Compound & Space group & Method & V/N [Å3/atom] & observed \\
\hline
silicon carbide & Imm2 & DFT (LDA) & 11.1 & SiC (24-layer polytype, R3m): volume = 10.37 Å³/atom (diffraction) \\
CoNiSi₄ & P4/mmm & DFT (LDA) & 12.3 & - \\